DFT results

## Li3 Nb1 S4 (space group P-43m), (001) biaxial strain, ε = +1.5%
GW (G0W0@PBE) results
calculated lowest direct bandgap: 5.386 eV

## Cl1 H3 Li4 O3 (space group P2_1/m)
PW91 results
calculated lowest direct bandgap: 4.719 eV

## H6 Li2 O10 S1 Se1 (space group P1), (010) biaxial strain, ε = -0.8%
HSEsol results
calculated lowest direct bandgap: 6.067 eV

## ordered WS0.5Se1.5, ultrathin sheet
HSE06@PBE results
calculated lowest direct bandgap: 2.198 eV

## NaInCl4 (sodium tetrachloroindate) (space group R-3m), pressurized to 1.5 GPa
HSE06@PBE results
calculated lowest direct bandgap: 3.781 eV

## YAl3O6 (space group C2/m), -3.6% biaxial strain in the (001) plane
DFT-PBE results
calculated lowest direct bandgap: 4.777 eV

## O6 Pt3 Zn1 (space group Cmmm), uniaxial [100] strain of +1.5%, laterally clamped
HSE06@PBE results
calculated lowest direct bandgap: 1.293 eV

## NaCl-type sodium iodide, pressurized to 2 GPa
DFT-PBEsol results
calculated lowest direct bandgap: 3.799 eV
measured: NaI (Fm-3m) at ambient pressure: band gap = 6.0 eV

## O6 Pb1 Sr1 Ti2 (space group P4/mmm)
WC results
calculated lowest direct bandgap: 2.027 eV

## ordered Mg0.5Cd0.5S (space group P3m1), [1-100] axis strained uniaxially by -1%
HSE06@PBE results
calculated lowest direct bandgap: 2.807 eV

## Al1 Ga2 O6 Sc1 (space group R3)
GW (G0W0@PBE) results
calculated lowest direct bandgap: 5.731 eV

## K1 La1 O6 Sn2 (space group Amm2), pressurized to 4 GPa
PBE0 results
calculated lowest direct bandgap: 4.246 eV

## Al2 N1 P1 (space group P3m1), lattice fixed to that of Ga2NP
DFT-HSE06 results
calculated lowest direct bandgap: 0.471 eV

## In3GaTe4 (space group P3m1)
GLLB-SC results
calculated lowest direct bandgap: 0.491 eV

## LiBiHf2O6 (space group C2/m), -1.6% biaxial strain in the (001) plane
HSE06@PBE results
calculated lowest direct bandgap: 4.202 eV

## Ba2 O9 Sr1 Zr3 (space group P-3m1)
DFT-r2SCAN results
calculated lowest direct bandgap: 3.905 eV

## Cr1 S2 Se2 W1 (space group P3m1), +1.12% shear, axes [11-20] and [0001]
LAK results
remark: doubtful: the gap is so narrow that the bands may be crossed or inverted
calculated lowest direct bandgap: 0.534 eV

## gamma-trisilicon tetranitride (space group Fd-3m)
DFT-PBEsol results
calculated lowest direct bandgap: 3.312 eV
measured: band gap = 4.8 eV (cubic spinel, powder, soft X-ray absorption and emission spectroscopy)

## O6 Sn1 Sr2 Ti1 (space group Pmm2)
DFT-r2SCAN results
calculated lowest direct bandgap: 3.269 eV

## B3 Ga2 P5 (space group Imm2)
HSE06@PBE results
calculated lowest direct bandgap: 1.526 eV

## Bi1 Ge1 Sb1 Te4, ultrathin sheet
DFT-r2SCAN results
calculated lowest direct bandgap: 0.715 eV

## GeSi5N8 (space group Pm), -2.4% biaxial strain in the (001) plane
GFN1-xTB (tight binding) results
calculated lowest direct bandgap: 4.179 eV

## MoCr2Si6 (space group C222)
HSE03 results
calculated lowest direct bandgap: 1.140 eV

## O9 Pb3 Si1 Ti2 (space group P4/mmm)
DFT-HSE06 results
calculated lowest direct bandgap: 2.262 eV

## As1 Ca1 I1 Mg1 (space group Pmm2)
GW (G0W0@PBE) results
calculated lowest direct bandgap: 2.338 eV

## S5 Te1 W3, ultrathin sheet, biaxial in-plane strain ε = +1.5%
DFT-HSE06 results
calculated lowest direct bandgap: 2.168 eV

## ordered In0.5Ga0.5S, ultrathin sheet, lattice fixed to that of InGaSe2
HSE06@PBE results
calculated lowest direct bandgap: 1.836 eV

## ordered Ge0.25Si0.75O2 (space group C2), [010] axis strained uniaxially by +1.2%
DFT-PBEsol results
calculated lowest direct bandgap: 4.754 eV

## Ge1 N4 Si2 (space group Cc), [010] axis strained uniaxially by -1.6%
DFT-PBE results
calculated lowest direct bandgap: 3.417 eV

## cubic hafnium dioxide (space group Fm-3m)
revPBE results
calculated lowest direct bandgap: 3.891 eV
measured: HfO2 (phase not stated): smallest direct gap = 5.9 eV

## Cu2ScAlO4 (space group C2/m)
revPBE results
calculated lowest direct bandgap: 2.066 eV

## zinc-blende tin monocarbide
GW (G0W0@PBE) results
calculated lowest direct bandgap: 1.319 eV